Relaxed structures from a DFT study of Co on Hf's site in HfZrO4 (Cmmm)

They can include metastable forms and reference structures, such as a clean host or a free molecule. Learned potentials proposed many of the starting structures, and made any amorphous part.

A periodic cell (CoHf23O96Zr24, charge -2, atomic moments summing to 2.9 μB), relaxed in r2SCAN:
144
Lattice="-13.71 0 0 -6.855 -6.8707 9.7154 -6.855 6.8707 9.7154" pbc="T T T"
O -11.617 0 0
O -8.939 0 0
Hf -6.855 0 0
O -4.771 0 0
O -2.093 0 0
Co 0.001 0 0
Zr -10.34 0 1.589
Zr -3.37 0 1.589
O -15.795 -0.001 3.248
Hf -13.71 0 3.16
O -11.625 0 3.248
O -8.937 0 3.23
Hf -6.855 0 3.241
O -4.773 0 3.229
Zr -13.71 -3.43 4.849
Zr -10.268 0 4.838
Zr -3.442 0 4.838
Zr -13.71 3.43 4.849
Zr -6.855 -3.441 4.866
O -10.286 -2.114 4.854
O -3.425 -2.114 4.854
O -13.71 -1.33 4.859
O -6.855 -1.322 4.854
O -13.71 1.33 4.858
O -6.855 1.321 4.854
O -10.286 2.114 4.854
O -3.424 2.114 4.854
Zr -6.855 3.441 4.867
Hf -13.71 0 6.444
Hf -17.139 -3.433 6.478
O -15.056 -3.435 6.478
O -12.364 -3.435 6.479
Hf -10.281 -3.433 6.478
O -8.209 -3.411 6.47
O -5.501 -3.412 6.471
O -15.795 0 6.472
O -11.625 0 6.472
O -8.94 0 6.478
Hf -6.855 0 6.498
O -4.77 0 6.478
Hf -17.139 3.433 6.478
O -15.056 3.435 6.478
O -12.364 3.435 6.479
Hf -10.281 3.433 6.478
O -8.209 3.411 6.47
O -5.501 3.411 6.47
O -6.855 -5.501 8.034
O -6.854 5.5 8.033
O -13.71 -5.544 8.1
O -17.141 -4.751 8.094
O -10.279 -4.75 8.094
Zr -6.855 -3.487 8.104
Zr -13.71 -3.433 8.095
O -17.128 -2.11 8.097
O -10.292 -2.11 8.097
O -13.71 -1.32 8.093
O -6.855 -1.321 8.095
Zr -17.136 0 8.093
Zr -10.284 0 8.093
O -13.71 1.32 8.093
O -6.855 1.321 8.095
O -17.127 2.11 8.097
O -10.292 2.11 8.097
Zr -13.71 3.433 8.095
Zr -6.855 3.486 8.104
O -17.141 4.75 8.094
O -10.279 4.75 8.094
O -13.71 5.544 8.1
O -19.211 -3.415 9.716
Hf -17.142 -3.438 9.716
O -15.056 -3.431 9.715
O -12.364 -3.431 9.716
Hf -10.278 -3.438 9.716
O -8.209 -3.415 9.715
O -18.476 0 9.716
O -15.788 0 9.716
Hf -13.71 0 9.715
O -11.632 0 9.715
O -8.943 0 9.716
Hf -6.855 0 9.715
O -19.211 3.415 9.716
Hf -17.142 3.438 9.715
O -15.056 3.432 9.715
O -12.364 3.431 9.716
Hf -10.278 3.438 9.715
O -8.209 3.415 9.715
O -13.71 -5.544 11.331
O -17.141 -4.751 11.337
O -10.279 -4.751 11.337
Zr -20.565 -3.486 11.327
Zr -13.71 -3.433 11.336
O -17.128 -2.11 11.334
O -10.293 -2.11 11.334
O -20.565 -1.321 11.336
O -13.71 -1.32 11.338
Zr -17.135 0 11.338
Zr -10.284 0 11.338
O -20.565 1.321 11.336
O -13.71 1.32 11.338
O -17.127 2.11 11.334
O -10.292 2.11 11.334
Zr -13.71 3.433 11.335
Zr -20.565 3.487 11.326
O -17.141 4.75 11.337
O -10.279 4.75 11.337
O -13.71 5.544 11.331
O -20.565 -5.501 11.398
O -20.565 5.501 11.397
Hf -20.565 0 12.933
O -21.919 -3.411 12.961
O -19.211 -3.411 12.961
Hf -17.139 -3.433 12.953
O -15.056 -3.435 12.952
O -12.364 -3.436 12.953
Hf -10.281 -3.433 12.953
O -22.65 0 12.953
O -18.48 0 12.953
O -15.795 0 12.959
Hf -13.71 0 12.987
O -11.625 0 12.959
O -21.919 3.412 12.96
O -19.211 3.411 12.961
Hf -17.139 3.433 12.953
O -15.056 3.436 12.952
O -12.364 3.435 12.953
Hf -10.281 3.433 12.953
O -17.134 -2.114 14.577
O -10.286 -2.114 14.577
O -20.565 -1.321 14.577
O -13.71 -1.33 14.573
Zr -23.978 0 14.593
Zr -17.151 0 14.593
O -20.565 1.322 14.577
O -13.71 1.33 14.572
O -17.134 2.114 14.577
O -10.285 2.114 14.577
O -22.647 0 16.202
Hf -20.565 0 16.19
O -18.483 0 16.201
O -15.795 0 16.183
O -11.625 0.001 16.183
Hf -13.71 0 16.271
Zr -24.05 0 17.842
Zr -17.08 0 17.843

A periodic cell (CoHf23O96Zr24, atomic moments summing to 1 μB), relaxed in r2SCAN with forces of up to 0.11 eV/Å left:
144
Lattice="-13.71 0 0 -6.855 -6.8707 9.7154 -6.855 6.8707 9.7154" pbc="T T T"
O -11.77 0 0
O -8.978 0 0
Hf -6.855 0 0
O -4.732 0 0
O -1.94 0 0
Co 0 0 0
Zr -10.339 -0.001 1.61
Zr -3.371 -0.001 1.61
O -15.78 0.007 3.242
Hf -13.71 -0.006 3.161
O -11.639 0.007 3.241
O -8.95 0 3.215
Hf -6.855 0.002 3.235
O -4.76 0.001 3.215
Zr -13.71 -3.428 4.85
O -13.71 -1.319 4.815
O -13.71 1.317 4.824
Zr -13.71 3.421 4.849
O -10.271 -2.113 4.859
O -3.439 -2.113 4.859
O -6.855 -1.323 4.859
Zr -10.27 0 4.854
Zr -3.44 0 4.854
O -6.855 1.327 4.858
O -10.267 2.113 4.862
O -3.443 2.113 4.862
Hf -13.71 -0.003 6.445
O -8.198 -3.46 6.491
O -5.512 -3.461 6.491
Hf -17.137 -3.438 6.479
O -15.056 -3.431 6.472
O -12.364 -3.431 6.473
Hf -10.283 -3.437 6.479
O -15.791 -0.002 6.466
O -11.629 -0.001 6.466
O -8.937 0 6.477
Hf -6.855 0.002 6.486
O -4.773 0.001 6.477
Hf -17.137 3.44 6.479
O -15.056 3.431 6.472
O -12.364 3.431 6.472
Hf -10.283 3.44 6.479
O -8.197 3.475 6.494
O -5.513 3.475 6.495
O -13.71 -5.549 8.102
O -17.144 -4.758 8.101
O -10.275 -4.758 8.101
Zr -6.855 -3.47 8.114
Zr -13.71 -3.428 8.094
O -17.13 -2.111 8.092
O -10.29 -2.111 8.092
O -13.71 -1.321 8.086
O -6.855 -1.329 8.095
Zr -17.132 0.001 8.094
Zr -10.288 0.001 8.094
O -13.71 1.318 8.083
O -6.855 1.336 8.098
O -17.13 2.112 8.091
O -10.289 2.113 8.091
Zr -13.71 3.426 8.093
Zr -6.855 3.466 8.121
O -17.143 4.759 8.103
O -10.277 4.759 8.103
O -13.71 5.548 8.102
O -6.855 -5.594 8.212
O -6.854 5.612 8.24
O -19.213 -3.41 9.713
Hf -17.135 -3.431 9.715
O -15.055 -3.427 9.716
O -12.365 -3.427 9.716
Hf -10.285 -3.431 9.715
O -8.207 -3.41 9.713
O -18.479 0 9.715
O -15.789 0 9.715
Hf -13.71 0 9.715
O -11.631 0 9.715
O -8.941 0 9.716
Hf -6.855 0 9.715
O -19.213 3.41 9.718
Hf -17.135 3.431 9.716
O -15.055 3.427 9.715
O -12.365 3.427 9.715
Hf -10.285 3.431 9.716
O -8.207 3.41 9.717
O -20.565 -5.612 11.191
O -20.565 5.594 11.219
O -13.71 -5.548 11.329
O -17.142 -4.759 11.328
O -10.277 -4.759 11.328
Zr -20.565 -3.466 11.31
Zr -13.71 -3.426 11.338
O -17.131 -2.113 11.339
O -10.289 -2.113 11.34
O -20.565 -1.337 11.333
O -13.71 -1.318 11.347
Zr -17.131 -0.001 11.337
Zr -10.288 -0.001 11.337
O -20.565 1.329 11.336
O -13.71 1.32 11.344
O -17.13 2.111 11.339
O -10.29 2.111 11.339
Zr -13.71 3.428 11.337
Zr -20.565 3.47 11.316
O -17.144 4.758 11.33
O -10.276 4.758 11.33
O -13.71 5.549 11.329
O -21.906 -3.475 12.936
O -19.223 -3.475 12.936
Hf -20.565 -0.002 12.944
O -21.908 3.46 12.94
O -19.222 3.46 12.94
Hf -17.137 -3.44 12.952
O -15.056 -3.431 12.959
O -12.364 -3.431 12.959
Hf -10.283 -3.44 12.952
O -22.647 -0.001 12.954
O -18.483 0 12.954
O -15.791 0.001 12.965
Hf -13.71 0.003 12.986
O -11.629 0.002 12.965
Hf -17.137 3.437 12.952
O -15.056 3.431 12.958
O -12.364 3.431 12.959
Hf -10.283 3.437 12.952
Zr -13.71 -3.421 14.582
O -23.977 -2.113 14.569
O -17.153 -2.114 14.569
O -20.565 -1.327 14.573
O -13.71 -1.317 14.607
Zr -23.98 0 14.576
Zr -17.15 0 14.576
O -20.565 1.322 14.572
O -13.71 1.319 14.615
O -23.981 2.113 14.571
O -17.149 2.113 14.572
Zr -13.71 3.428 14.581
O -22.66 -0.001 16.216
Hf -20.565 -0.002 16.196
O -18.47 0 16.216
O -15.78 -0.007 16.19
O -11.639 -0.007 16.189
Hf -13.71 0.006 16.27
Zr -24.049 0.001 17.82
Zr -17.081 0.001 17.821

A periodic cell (CoHf23O96Zr24, charge +2, atomic moments summing to 2.7 μB), relaxed in r2SCAN:
144
Lattice="-13.71 0 0 -6.855 -6.8707 9.7154 -6.855 6.8707 9.7154" pbc="T T T"
O -11.82 0.001 0.001
O -8.98 -0.001 0
Hf -6.855 0 0
O -4.729 0.001 0
O -1.889 -0.001 0
Co 0 0 0
Zr -10.29 0 1.64
Zr -3.419 0 1.64
O -15.774 -0.001 3.227
Hf -13.71 0.001 3.216
O -11.646 0 3.227
O -8.95 0 3.222
Hf -6.855 0 3.232
O -4.76 0.001 3.221
O -13.709 -1.313 4.821
O -13.711 1.314 4.821
Zr -13.709 -3.43 4.852
O -10.272 -2.112 4.863
O -3.441 -2.111 4.863
O -6.854 -1.325 4.859
Zr -17.138 0 4.873
Zr -10.282 0 4.874
O -6.856 1.325 4.859
O -10.269 2.112 4.863
O -3.44 2.112 4.863
Zr -13.71 3.43 4.853
O -8.194 -3.481 6.499
O -5.515 -3.483 6.499
Hf -17.135 -3.438 6.477
O -15.056 -3.432 6.471
O -12.364 -3.434 6.471
Hf -10.285 -3.438 6.477
O -15.79 0 6.471
Hf -13.71 0 6.471
O -11.63 0.002 6.471
O -8.937 -0.001 6.475
Hf -6.855 0 6.47
O -4.773 0 6.475
Hf -17.134 3.439 6.478
O -15.056 3.434 6.471
O -12.364 3.433 6.471
Hf -10.285 3.439 6.477
O -8.195 3.483 6.499
O -5.515 3.482 6.498
O -13.71 -5.551 8.1
O -17.147 -4.767 8.107
O -10.271 -4.766 8.107
Zr -13.71 -3.429 8.094
Zr -6.855 -3.423 8.116
O -17.136 -2.114 8.09
O -10.285 -2.114 8.09
O -13.709 -1.319 8.087
O -6.854 -1.329 8.096
Zr -17.134 0 8.101
Zr -10.286 0 8.101
O -13.711 1.32 8.087
O -6.856 1.329 8.096
O -17.135 2.114 8.09
O -10.283 2.114 8.09
Zr -13.71 3.429 8.095
Zr -6.855 3.423 8.117
O -17.148 4.767 8.108
O -10.273 4.766 8.108
O -13.709 5.551 8.099
O -6.855 -5.627 8.272
O -6.854 5.625 8.27
O -19.215 -3.416 9.715
Hf -17.128 -3.425 9.716
O -15.054 -3.43 9.715
O -12.366 -3.431 9.716
Hf -10.291 -3.425 9.715
O -8.205 -3.414 9.716
O -18.485 0.001 9.715
O -15.79 -0.001 9.716
Hf -13.71 0 9.716
O -11.63 0.001 9.715
O -8.935 -0.001 9.716
Hf -6.855 0 9.715
O -19.215 3.414 9.715
Hf -17.129 3.425 9.716
O -15.054 3.431 9.715
O -12.366 3.43 9.716
Hf -10.291 3.425 9.715
O -8.205 3.416 9.716
O -20.566 -5.625 11.161
O -20.564 5.627 11.159
O -13.71 -5.551 11.332
O -17.147 -4.766 11.323
O -10.271 -4.766 11.323
Zr -20.565 -3.423 11.314
Zr -13.71 -3.429 11.336
O -17.137 -2.114 11.341
O -10.285 -2.114 11.341
O -20.564 -1.329 11.335
O -13.709 -1.32 11.344
Zr -17.134 0 11.33
Zr -10.286 0 11.33
O -20.566 1.33 11.335
O -13.711 1.319 11.344
O -17.135 2.114 11.341
O -10.284 2.114 11.341
Zr -20.565 3.423 11.315
Zr -13.71 3.429 11.337
O -17.149 4.766 11.324
O -10.273 4.767 11.324
O -13.709 5.551 11.331
O -21.905 -3.482 12.932
O -19.225 -3.483 12.932
O -21.905 3.484 12.932
O -19.226 3.482 12.932
Hf -17.135 -3.439 12.954
O -15.056 -3.433 12.96
O -12.364 -3.434 12.96
Hf -10.286 -3.439 12.953
O -22.647 0 12.956
Hf -20.565 0.001 12.961
O -18.483 0.002 12.956
O -15.79 -0.001 12.96
Hf -13.71 0 12.961
O -11.63 0 12.96
Hf -17.135 3.438 12.954
O -15.056 3.434 12.96
O -12.364 3.433 12.96
Hf -10.285 3.439 12.954
Zr -13.71 -3.43 14.578
O -23.98 -2.112 14.568
O -17.151 -2.112 14.569
O -20.564 -1.325 14.571
O -13.709 -1.314 14.61
Zr -17.138 0 14.558
Zr -10.282 0 14.557
O -20.566 1.325 14.572
O -13.711 1.313 14.61
O -23.979 2.112 14.568
O -17.148 2.112 14.569
Zr -13.71 3.43 14.579
O -22.66 -0.001 16.209
Hf -20.564 0 16.199
O -18.469 0 16.209
O -15.773 0 16.204
Hf -13.71 0 16.215
O -11.646 0.001 16.203
Zr -24 0 17.791
Zr -17.129 0 17.791

A periodic cell (CoHf11O48Zr12, charge +3), relaxed in HSE06 with forces of up to 0.23 eV/Å left:
72
Lattice="6.855 -6.8707 0 -6.855 -6.8707 0 0 0 -9.7154" pbc="T T T"
O -1.338 -10.316 -9.686
O -2.148 -6.864 -9.709
O 4.897 -6.81 -9.683
O -5.556 -6.25 -9.163
O 0.265 -12.586 -8.418
O -0.123 -1.311 -8.267
Zr 0.014 -10.147 -8.12
O 3.43 -8.968 -8.104
O -3.473 -8.934 -8.126
O 0.005 -8.163 -8.092
Zr 3.406 -6.866 -8.069
O -0.008 -5.551 -8.11
O -3.436 -4.784 -8.105
O 3.416 -4.764 -8.104
Zr -0.022 -3.421 -8.128
Zr -3.297 -6.857 -7.99
O -1.326 -10.373 -6.531
O 1.322 -10.367 -6.516
Hf 3.426 -10.303 -6.478
O -4.774 -6.889 -6.503
O -2.084 -6.858 -6.451
O 2.131 -6.863 -6.479
Hf 0.052 -6.809 -6.456
O 4.814 -6.833 -6.507
O -1.331 -3.41 -6.474
O 1.311 -3.374 -6.496
Hf 3.412 -3.434 -6.487
Hf 0.004 -0.213 -6.463
O 0.029 -12.487 -4.898
Zr -0.008 -10.351 -4.883
O -3.416 -8.957 -4.875
O 3.405 -8.968 -4.866
O 0.043 -8.234 -4.906
Zr -3.524 -6.862 -4.872
Zr 3.508 -6.861 -4.865
O -3.424 -4.771 -4.853
O 3.403 -4.757 -4.857
O 0.047 -5.564 -4.828
Zr -0.005 -3.473 -4.846
O 0.022 -1.347 -4.834
O -1.336 -10.341 -3.256
Hf 0.09 -6.993 -3.267
O -2.035 -6.886 -3.328
Hf 0.031 -13.651 -3.24
O 1.309 -10.376 -3.23
Hf -3.436 -10.278 -3.248
Hf 3.411 -10.289 -3.241
O -4.736 -6.881 -3.178
O 2.151 -6.882 -3.236
O 4.812 -6.92 -3.24
O -1.334 -3.405 -3.217
O 1.32 -3.386 -3.212
Zr -3.18 -6.859 -1.773
Zr 3.441 -6.846 -1.66
O -0.013 -5.596 -1.656
Zr -0.032 -10.388 -1.603
O 3.457 -8.959 -1.61
O -3.455 -8.92 -1.595
O -0.039 -8.229 -1.611
O -3.457 -4.801 -1.615
O 3.438 -4.754 -1.637
Zr -0.006 -3.566 -1.615
O -0.129 -12.521 -1.541
O 0.037 -1.253 -1.326
Co 6.631 -6.994 -0.092
O 1.32 -10.275 -0.014
Hf 3.419 -10.301 -0.008
Hf 0.035 -6.866 -0.017
O 2.137 -6.869 -0.019
O -1.345 -3.495 -0.031
O 1.321 -3.477 -0.017
Hf 3.418 -3.434 -0.004

A periodic cell (CoHf11O48Zr12, charge +3, net moment 2 μB), relaxed in HSE06 with forces of up to 0.37 eV/Å left:
72
Lattice="6.855 -6.8707 0 -6.855 -6.8707 0 0 0 -9.7154" pbc="T T T"
O -1.333 -10.328 -9.68
O -2.157 -6.859 -9.711
O 4.858 -6.864 -9.708
O -5.478 -6.29 -9.162
O 0.374 -12.576 -8.422
O -0.124 -1.269 -8.292
Zr 0.02 -10.122 -8.12
O 3.419 -8.969 -8.106
O -3.461 -8.94 -8.128
O -0.003 -8.146 -8.104
Zr 3.389 -6.871 -8.071
O -0.02 -5.534 -8.094
O -3.427 -4.783 -8.1
O 3.418 -4.773 -8.102
Zr -0.02 -3.426 -8.132
Zr -3.298 -6.861 -7.989
O -1.321 -10.378 -6.536
O 1.321 -10.363 -6.516
Hf 3.427 -10.301 -6.479
O -4.773 -6.904 -6.497
O 2.121 -6.872 -6.474
Hf 0.048 -6.829 -6.452
O 4.813 -6.84 -6.517
O -1.329 -3.384 -6.479
O 1.312 -3.36 -6.502
Hf 3.414 -3.435 -6.488
O -2.084 -6.868 -6.449
Hf 0.007 -0.192 -6.427
O 0.026 -12.493 -4.892
Zr -0.009 -10.364 -4.877
O -3.409 -8.968 -4.87
O 3.406 -8.973 -4.863
O 0.03 -8.236 -4.893
Zr -3.519 -6.869 -4.869
Zr 3.503 -6.867 -4.866
O -3.425 -4.774 -4.861
O 3.404 -4.763 -4.864
Zr -0.005 -3.482 -4.851
O 0.037 -5.561 -4.838
O 0.02 -1.35 -4.82
Hf 0.084 -6.961 -3.268
O -2.041 -6.884 -3.32
O 2.137 -6.885 -3.252
O -1.332 -10.359 -3.245
O 1.305 -10.39 -3.222
Hf 3.413 -10.302 -3.243
O -4.735 -6.871 -3.185
O 4.799 -6.898 -3.235
Hf -6.83 -6.847 -3.202
O -1.335 -3.407 -3.228
O 1.323 -3.394 -3.222
Hf 3.418 -3.427 -3.246
Zr -3.196 -6.869 -1.774
Zr 3.422 -6.871 -1.662
O -0.016 -5.566 -1.661
Zr -0.028 -10.333 -1.598
O 3.435 -8.972 -1.619
O -3.445 -8.935 -1.597
O -0.042 -8.217 -1.605
O -3.453 -4.806 -1.613
O 3.441 -4.77 -1.631
Zr -0.004 -3.491 -1.615
O -0.121 -12.545 -1.476
O 0.054 -1.251 -1.428
Co 6.603 -6.956 -0.089
O 1.325 -10.267 -0.015
O 2.114 -6.858 -0.015
Hf 0.022 -6.814 -0.022
O -1.344 -3.479 -0.028
O 1.325 -3.481 -0.009
Hf -3.431 -3.439 -0.009
Hf 3.417 -3.446 -0.005

A periodic cell (CoHf11O48Zr12, charge +2, net moment 3 μB), relaxed in HSE06 with forces of up to 0.29 eV/Å left:
72
Lattice="6.855 -6.8707 0 -6.855 -6.8707 0 0 0 -9.7154" pbc="T T T"
O 4.913 -6.872 -9.714
O -0.024 -12.516 -8.304
O -0.024 -1.228 -8.303
Zr -0.004 -10.3 -8.12
O -3.459 -8.953 -8.114
O 3.435 -8.976 -8.095
O 0.005 -8.204 -8.097
Zr 3.447 -6.872 -8.068
O 0.005 -5.54 -8.097
O -3.459 -4.791 -8.114
O 3.435 -4.768 -8.095
Zr -0.005 -3.443 -8.12
Zr -3.34 -6.872 -8.028
O -1.332 -10.353 -6.496
O 1.318 -10.37 -6.494
Hf 3.419 -10.311 -6.479
Hf -6.837 -6.872 -6.506
O -4.757 -6.872 -6.497
O -2.08 -6.872 -6.463
Hf 0.04 -6.872 -6.468
O 2.129 -6.872 -6.484
O 4.799 -6.872 -6.483
O -1.332 -3.391 -6.496
O 1.318 -3.374 -6.494
Hf 3.419 -3.433 -6.479
O 0.013 -12.44 -4.859
Zr -0.008 -10.324 -4.859
O -3.403 -8.97 -4.858
O 3.4 -8.982 -4.858
O 0.023 -8.207 -4.858
Zr -3.459 -6.872 -4.858
Zr 3.466 -6.872 -4.859
O 0.023 -5.537 -4.858
O -3.403 -4.774 -4.858
O 3.399 -4.762 -4.858
Zr -0.008 -3.421 -4.859
O 0.013 -1.304 -4.859
O -2.079 -6.872 -3.253
O -1.332 -10.354 -3.22
O 1.319 -10.37 -3.222
Hf 3.419 -10.312 -3.237
Hf -6.836 -6.872 -3.218
O -4.758 -6.872 -3.219
Hf 0.041 -6.872 -3.249
O 2.13 -6.872 -3.231
O 4.799 -6.872 -3.23
O -1.332 -3.39 -3.22
O 1.319 -3.374 -3.222
Hf 3.419 -3.433 -3.237
Zr -3.339 -6.872 -1.689
Zr -0.004 -10.295 -1.597
O -3.458 -8.953 -1.602
O 3.434 -8.976 -1.621
O 0.005 -8.203 -1.619
Zr 3.446 -6.872 -1.645
O 0.005 -5.541 -1.62
O -3.458 -4.791 -1.602
O 3.435 -4.768 -1.621
Zr -0.005 -3.449 -1.596
O -0.023 -12.517 -1.41
O -0.022 -1.227 -1.41
O -1.342 -10.28 -0.001
O 1.33 -10.28 -0.001
Hf 3.422 -10.298 0
O -5.042 -6.872 -0.002
O -2.12 -6.872 0
Hf 0.026 -6.872 0.001
O 2.153 -6.872 0.001
Co 6.727 -6.872 -0.001
O -1.342 -3.464 -0.001
O 1.33 -3.464 -0.001
Hf 3.422 -3.446 0

A periodic cell (CoHf11O48Zr12, charge +1, net moment 2 μB), relaxed in HSE06 with forces of up to 0.18 eV/Å left:
72
Lattice="6.855 -6.8707 0 -6.855 -6.8707 0 0 0 -9.7154" pbc="T T T"
O 0.001 -12.507 -8.275
O 0.001 -1.237 -8.275
Zr 0.001 -10.313 -8.12
O -3.437 -8.973 -8.098
O 3.438 -8.973 -8.098
O 0.001 -8.209 -8.1
Zr -3.467 -6.872 -8.088
Zr 3.468 -6.872 -8.088
O 0.001 -5.535 -8.1
O -3.437 -4.771 -8.098
O 3.438 -4.771 -8.098
Zr 0.001 -3.43 -8.12
O -1.324 -10.362 -6.493
O 1.326 -10.362 -6.492
O -4.777 -6.872 -6.475
O -2.107 -6.872 -6.496
Hf 0.001 -6.872 -6.48
O 2.109 -6.872 -6.496
O 4.779 -6.872 -6.475
Hf -3.426 -3.437 -6.481
O -1.324 -3.382 -6.493
O 1.326 -3.382 -6.492
Hf 3.429 -3.437 -6.481
Hf 0.001 -0.001 -6.505
O 0.001 -12.438 -4.858
Zr 0.001 -10.326 -4.858
O -3.396 -8.977 -4.858
O 3.397 -8.977 -4.858
O 0.001 -8.207 -4.858
Zr -3.414 -6.872 -4.858
Zr 3.415 -6.872 -4.858
O 0.001 -5.537 -4.858
O -3.396 -4.767 -4.858
O 3.397 -4.767 -4.858
Zr 0.001 -3.418 -4.858
O 0.001 -1.306 -4.858
O -1.324 -10.362 -3.224
O 1.326 -10.362 -3.223
O -4.777 -6.872 -3.241
O -2.108 -6.872 -3.22
Hf 0.001 -6.872 -3.236
O 2.109 -6.872 -3.22
O 4.779 -6.872 -3.241
Hf -3.427 -3.437 -3.235
O -1.324 -3.382 -3.224
O 1.326 -3.382 -3.224
Hf 3.428 -3.437 -3.235
Hf 0.001 -0.002 -3.21
Zr 0 -10.313 -1.596
O -3.437 -8.973 -1.618
O 3.438 -8.973 -1.618
O 0.001 -8.209 -1.616
Zr -3.466 -6.872 -1.628
Zr 3.468 -6.872 -1.628
O 0.001 -5.535 -1.616
O -3.437 -4.771 -1.618
O 3.438 -4.771 -1.618
Zr 0 -3.43 -1.597
O 0.001 -12.507 -1.441
O 0.001 -1.237 -1.441
O -1.334 -10.284 0
O 1.336 -10.284 -0.001
O -4.924 -6.872 -0.001
O -2.143 -6.872 0
Hf 0.001 -6.872 0
O 2.144 -6.872 -0.001
O 4.926 -6.872 0
O -1.334 -3.46 0
O 1.336 -3.46 -0.001
Hf -3.427 -3.437 0
Hf 3.428 -3.437 0
Co 0 -0.001 0

A periodic cell (CoHf11O48Zr12, net moment 1 μB), relaxed in HSE06 with forces of up to 0.13 eV/Å left:
72
Lattice="6.855 -6.8707 0 -6.855 -6.8707 0 0 0 -9.7154" pbc="T T T"
O -1.336 -3.454 -9.713
O 1.338 -3.454 -9.713
O 0.001 -12.49 -8.243
O 0.001 -1.268 -8.219
Zr 0.001 -10.35 -8.119
O -3.442 -8.978 -8.097
O 3.443 -8.978 -8.097
O 0.001 -8.218 -8.104
Zr -3.496 -6.874 -8.104
Zr 3.497 -6.874 -8.104
O 0.001 -5.536 -8.102
O -3.441 -4.768 -8.098
O 3.443 -4.768 -8.098
Zr 0.001 -3.394 -8.112
O -1.327 -10.354 -6.488
O 1.329 -10.353 -6.488
Hf -6.854 -6.87 -6.525
O -4.772 -6.866 -6.463
O -2.107 -6.872 -6.501
Hf 0.001 -6.873 -6.49
O 2.109 -6.872 -6.502
O 4.773 -6.866 -6.463
Hf -3.426 -3.437 -6.48
O -1.33 -3.402 -6.488
O 1.332 -3.402 -6.488
Hf 3.428 -3.438 -6.48
Zr 0.001 -10.329 -4.855
O -3.4 -8.979 -4.859
O 3.401 -8.979 -4.859
O 0.001 -8.205 -4.856
Zr -3.4 -6.872 -4.858
Zr 3.401 -6.872 -4.858
O 0.001 -5.539 -4.86
O -3.4 -4.765 -4.857
O 3.401 -4.765 -4.857
Zr 0.001 -3.415 -4.861
O 0.001 -1.319 -4.869
O 0.001 -12.425 -4.848
O -4.772 -6.878 -3.253
O 4.774 -6.878 -3.253
O -1.331 -10.342 -3.228
O 1.332 -10.342 -3.228
O -2.107 -6.873 -3.214
Hf 0.001 -6.871 -3.226
O 2.109 -6.873 -3.215
Hf -3.427 -3.436 -3.236
O -1.327 -3.391 -3.228
O 1.329 -3.391 -3.228
Hf 3.429 -3.436 -3.236
Hf 0.001 -0.004 -3.191
Zr 0.001 -10.349 -1.605
O -3.441 -8.976 -1.618
O 3.443 -8.976 -1.619
O 0.001 -8.208 -1.615
Zr -3.495 -6.87 -1.612
Zr 3.497 -6.87 -1.612
O 0.001 -5.526 -1.612
O -3.442 -4.767 -1.619
O 3.443 -4.766 -1.619
Zr 0.001 -3.394 -1.598
O 0.001 -12.476 -1.497
O 0.001 -1.255 -1.474
O -1.336 -10.29 -0.003
O 1.338 -10.29 -0.003
O -4.912 -6.872 0
O -2.144 -6.872 0
Hf 0.001 -6.872 -0.001
O 2.146 -6.872 0
O 4.914 -6.872 -0.001
Hf -3.427 -3.437 -0.001
Hf 3.428 -3.437 -0.001
Co 0.001 -0.001 0

A periodic cell (CoHf11O48Zr12, charge -2, net moment 3 μB), relaxed in HSE06 with forces of up to 0.16 eV/Å left:
72
Lattice="6.855 -6.8707 0 -6.855 -6.8707 0 0 0 -9.7154" pbc="T T T"
Zr 0 -10.366 -8.098
O -3.436 -8.984 -8.094
O 3.438 -8.984 -8.094
O 0.001 -8.201 -8.097
Zr -3.489 -6.872 -8.124
Zr 3.491 -6.872 -8.124
O 0.001 -5.543 -8.097
O -3.436 -4.76 -8.094
O 3.438 -4.76 -8.094
Zr 0.001 -3.377 -8.099
O 0.001 -12.367 -8.024
O 0.001 -1.375 -8.027
O -1.343 -10.282 -6.468
O 1.345 -10.281 -6.468
O -4.752 -6.873 -6.464
O -2.096 -6.872 -6.483
Hf 0.001 -6.872 -6.491
O 2.098 -6.872 -6.483
O 4.754 -6.873 -6.464
O -1.343 -3.461 -6.469
O 1.344 -3.461 -6.469
Hf -3.427 -3.436 -6.477
Hf 3.428 -3.436 -6.477
Hf 0.001 -0.001 -6.529
O 0.001 -12.399 -4.858
Zr 0.001 -10.326 -4.859
O -3.435 -8.98 -4.858
O 3.436 -8.979 -4.857
O 0.001 -8.2 -4.858
Zr -3.4 -6.872 -4.859
Zr 3.402 -6.872 -4.858
O 0.001 -5.544 -4.858
O -3.435 -4.765 -4.859
O 3.436 -4.765 -4.859
Zr 0.001 -3.418 -4.858
O 0.001 -1.345 -4.858
O -4.752 -6.871 -3.252
O 4.754 -6.871 -3.252
O -1.343 -10.283 -3.248
O 1.344 -10.284 -3.248
O -2.096 -6.872 -3.233
Hf 0.001 -6.872 -3.225
O 2.098 -6.872 -3.233
O -1.343 -3.463 -3.248
O 1.345 -3.463 -3.248
Hf -3.426 -3.437 -3.239
Hf 3.428 -3.437 -3.24
Hf 0.001 -0.002 -3.187
O 0.001 -12.369 -1.689
O 0.001 -1.377 -1.692
Zr 0.001 -10.367 -1.617
O -3.436 -8.984 -1.622
O 3.438 -8.984 -1.622
O 0.001 -8.201 -1.619
Zr -3.489 -6.873 -1.592
Zr 3.49 -6.872 -1.591
O 0.001 -5.543 -1.619
O -3.437 -4.76 -1.622
O 3.438 -4.76 -1.622
Zr 0.001 -3.378 -1.618
O -1.34 -10.293 0
O 1.342 -10.293 0
O -4.748 -6.872 0
O -2.101 -6.872 0
Hf 0.001 -6.872 0
O 2.102 -6.872 0
O 4.75 -6.872 0
O -1.34 -3.451 -0.001
O 1.342 -3.451 0
Hf -3.427 -3.436 0
Hf 3.428 -3.437 0
Co 0.001 -0.001 0
